Simulation summary

compound	symmetry	system	method	calculated band gap [eV]	expt.
K2SrCd2S4	C2/m, monoclinic	-	SCAN0	3.58	-
AlPO4	P2_1, monoclinic	+1.2% (001) biaxial strain	DFT (PBEsol)	5.51	unstrained AlPO4 (phase not stated): optical gap 8.1 eV
Rb2NbSeCl5	I4mm, tetragonal	under an applied pressure of 2 GPa	HSE06 hybrid DFT	2.43	-
NaLuPoTe	R-3m, rhombohedral	(2+2) SL	r2SCAN meta-GGA	1.44	-
InSe	Pnnm	on the lattice of InS	HSE06 hybrid DFT	1.74	unstrained InSe (R3m): band gap 1.35 eV (at an unstated temperature, from exciton peaks in transmission)
Hf3S3Se2Te	P3m1	-	rev-vdW-DF2	0.00	-
CsRbCaBr4	I4mm, tetragonal	fixed CsRbCaCl4 cell	r2SCANh	5.89	-
In3GaN2As2	Amm2, orthorhombic	-	DFT (PBEsol)	0.00	-
Zn2Ge2P2SbAs	P1, triclinic	-	HSE06 hybrid DFT	1.21	-
HgMg2ZnSeTe3	Amm2	-	DD-r2SCANH+SOC	1.48	-
LiNbIrGa	F-43m, cubic	-	r2SCAN meta-GGA	0.63	-
Cd4Zn2SeS3Te2	C2, monoclinic	-	DFT (PBEsol)	0.47	-
YSc5WO12	P1, triclinic	+1% (001) biaxial strain	DD-r2SCANH	5.37	-
GeBiTe2Se	C2	+0.5% biaxial strain in the (001) plane	DD-r2SCANH	0.80	-
CsK3Au2Bi2	Pm, monoclinic	-	DFT-LDA	0.64	-
Zr6Ni2ON	C2/m, monoclinic	-	MS-B86bl	0.00	-
KAu2	Imma, orthorhombic	-	SOGGA	0.00	-
CrN2	P6_3/mmc, hexagonal	-	HSE06 hybrid DFT	0.79	-
Ca6Al2O	C2/m, monoclinic	-	HSE06 hybrid DFT	0.00	-
InGa6P7	Imm2, orthorhombic	+1.6% (001) biaxial strain	DFT-LDA	1.13	-
LiNbO3-type ZnTiO3	R3c, rhombohedral	-	r2SCANh	4.19	ZnTiO3 (R-3): band gap 3.1 eV
Pb3Sn3Se2Te4	C2/m, monoclinic	+1.5% (010) biaxial strain	HSE06 hybrid DFT	0.47	-
Ti2TaSi2	P4/mbm	-	revTPSS	0.00	-
AlSb	-	-3% strain along the [111] axis, no transverse cell relaxation	HSE06 hybrid DFT	1.51	unstrained AlSb (sphalerite, F-43m): band gap 1.6 eV (298 K)
TiSn3S4Se4	P3m1	-	r2SCAN meta-GGA	0.50	-
TlGaCl2F4	C2/m, monoclinic	-	HSE06 hybrid DFT	2.59	-
V2GeSi3	Amm2, orthorhombic	-	r2SCAN meta-GGA	0.00	-
Sc2S3	C2/m, monoclinic	-	HSE06 hybrid DFT	1.92	Sc2S3 (Fddd): band gap 2.8 eV
ZrGe2C3	Imm2, orthorhombic	fixed ZrSi2C3 cell	HSE06 hybrid DFT	1.35	-
CaIn2Te4	Cccm	-	HSE03+SOC	1.26	-
Ga3AlAsSb3	Cm	-	HSE06 hybrid DFT	0.78	-
MgAl2Se4	I-42m, tetragonal	+1.5% (001) biaxial strain	HSE06 hybrid DFT	3.00	-